When ZnCr2O4 (Fd-3m) is measured, a = 8.32 Å (spinel). Calculations on spinel ZnCr2O4 with PBE0 yield a lattice constant a of 8.319 Å.
As measured, BaCuTeF (P4/nmm) has a = 4.43, c = 9.371 Å (cell quoted from ICSD entry 245624). Calculations on BaCuTeF [P4/nmm] with GGA-PBEsol yield a lattice constant a of 4.362 Å and a lattice constant c of 9.274 Å.
With optB86b-vdW, we obtain for Cs2In2(Te4O10)(TeO3)2 [P-1, No. 2] a lattice constant a of 5.831 Å, a lattice constant b of 7.747 Å, a lattice constant c of 11.247 Å, a cell angle α of 79.55 degrees, a cell angle β of 89.38 degrees and a cell angle γ of 68.87 degrees.
Experimentally, Ag3VO4 (C2/c) has a = 10.188, b = 4.975, c = 10.201 Å (single crystal, 153 K, single-crystal X-ray diffraction, on the paper's own axes). With GGA-PBEsol, we obtain for Ag3VO4 [C2/c, No. 15] a lattice constant a of 9.890 Å, a lattice constant b of 5.002 Å, a lattice constant c of 10.030 Å and a cell angle β of 115.38 degrees.
As measured, TiAg (P4/nmm) has a = 2.903 Å. Calculations on gamma-CuTi-type TiAg with rev-vdW-DF2 yield a lattice constant a of 2.896 Å and a lattice constant c of 8.115 Å.
Experimentally, PbS (Fm-3m) has a = 5.936 Å (halite, 298 K). With revTPSS, we obtain for galena (PbS) [Fm-3m, No. 225] a lattice constant a of 5.964 Å.
With HSE06+D3, we obtain for Rb2In2(Te4O10)(TeO3)2 [P-1, No. 2] a lattice constant a of 5.736 Å, a lattice constant b of 7.518 Å, a lattice constant c of 11.052 Å, a cell angle α of 79.42 degrees, a cell angle β of 89.42 degrees and a cell angle γ of 70.23 degrees.
In experiments on Cu2MnAl (Fm-3m), a = 5.937 Å (L2_1 Heusler). With GGA-PBE, we obtain for Cu2MnAl Heusler alloy [Fm-3m] a lattice constant a of 5.931 Å.